Computed values

LaVCuGe in Pnma by DFT (PBE) → maximum local spin moment 2.230 μB
Zr6CuZn in No. 200 by DFT (PBE) (remark: doubtful: it includes the strain energy of another functional's geometry) → ΔE_f 0.0 eV per atom
rh-diindium trioxide, (0001) plane strained biaxially by -2.4% by PBE+D3 → electron band mass 0.17 mₑ; vs observed: unstrained In2O3 (Ia-3): electron mass = 0.3 m_e (density-of-states)
WRuN in No. 129, [100] axis strained uniaxially by +1.2% by DFT (r2SCAN) → near-Fermi-level density of states (DOS, window half-width ≈ 0.2 eV) 0.678 states/eV per atom, E_strain 2.568 meV atom⁻¹, axial stress under uniaxial loading (tensile positive) 5.810 GPa
beta-pyrochlore CsOs2O6, (001) plane strained biaxially by -3% by PET-OMAD-S (machine-learned potential) → E_strain 21.31 meV atom⁻¹, average in-plane normal stress (+ tensile, − compressive) -7.994 GPa
Nb2CN in No. 44, (001) plane strained biaxially by +1.5% by DFT (PBE) → near-Fermi-level density of states (DOS, window half-width ≈ 0.2 eV) 0.544 states/eV per atom, mean Fermi velocity ⟨v_F⟩ 3.276 10⁵ m/s, E_strain 9.887 meV atom⁻¹, average in-plane normal stress (+ tensile, − compressive) 9.349 GPa
SrZrO3 in P4mm, at 6 GPa by GLLB-SC → computed energy band gap 6.5 eV
SrMnPb2 in No. 139, cell parameters taken from SrMnSn2 by DFT (LDA) → net magnetic moment μ 0.7 μB per atom
SnSi6C7 in No. 119, +2% (001) biaxial strain, out-of-plane dimension fixed by DFT (PBE) → mean nearest-neighbour distance 1.949 Å, shortest C–X distance (X in the first shell) 1.918 Å, longest center-to-vertex distance in the C coordination polyhedron 2.154 Å
phenacite-type trigermanium tetranitride, starting from the P63 structure by DFT (PBEsol) (remark: without LO-TO splitting) → highest optical phonon frequency at Γ 890 1/cm; vs observed: Ge3N4 (Fd-3m): highest zone-centre phonon = 856 cm⁻¹ (powder, Raman spectroscopy)
face-centered cubic metallic silver by GFN1-xTB (tight binding) → volume per atom 19 A^3/atom; vs observed: volume = 17.05 Å³/atom (293 K, diffraction)
MoSiC2 in No. 156, [0001] axis strained uniaxially by +3% by DFT (r2SCAN) → volume per atom 12 A^3/atom
La2MnVO6 in P4/mmm by vdW-DF-cx → near-Fermi-level density of states (DOS, window half-width ≈ 0.2 eV) 0.425 states/eV per atom, spin polarization ratio near the Fermi energy 23.93 %, maximum local spin moment 3.001 μB
MoNbTe4, sheet by DFT (PBEsol) → electron work function 5.0 eV
SrNb2C2 in No. 10 by DFT (r2SCAN) → near-Fermi-level density of states (DOS, window half-width ≈ 0.2 eV) 0.461 states/eV per atom
rutile titanium(IV) oxide by DFT (PBEsol) (remark: doubtful) → lowest q = 0 optical phonon frequency ν_opt (minus sign if imaginary) 69.44 1/cm
Na3CaYSe4 in P-43m by DFT (r2SCAN) → computed minimum direct band gap 3.293 eV
molybdenum(IV) oxide (MoO2), sheet, ε_biax = +4% in plane by RPBE → EA 6.1 eV
ordered Sn0.1Ge0.7Si0.2 in No. 160, (0001) plane strained biaxially by -1% by DFT (PBE) → (0001) out-of-plane strain 0.455 %
SnCSi6 in No. 111, uniaxial ε_[001] = +2.25%, ε_⊥ = 0 by SevenNet-l3i5 (machine-learned potential) → E_strain 3.562 meV atom⁻¹, axial stress under uniaxial loading (tensile positive) 2.661 GPa
VMnN in I41md, +3% uniaxial strain along [100] by DFT (PBE) (remark: doubtful) → near-Fermi-level density of states (DOS, window half-width ≈ 0.2 eV) 0.543 states/eV per atom, spin polarization ratio near the Fermi energy -25.66 %, maximum local spin moment 1.802 μB, E_strain 7.775 meV atom⁻¹, axial stress under uniaxial loading (tensile positive) 8.088 GPa
CaMg2Sb2 in No. 164, uniaxial ε_[1-100] = +2.4%, ε_⊥ = 0 by GLLB-SC → reciprocal of the direction-averaged inverse hole effective mass 0.261 mₑ
PtPdS4, sheet by PBE0@PBE → computed minimum direct band gap 2.665 eV
CoPd in No. 156, [1-100] axis strained uniaxially by +1.5% by AM05 → net magnetic moment μ 1.1 μB per atom; vs observed: unstrained CoPd (alloy, Fm-3m): saturation moment per atom = 1.165 μB (magnetic induction)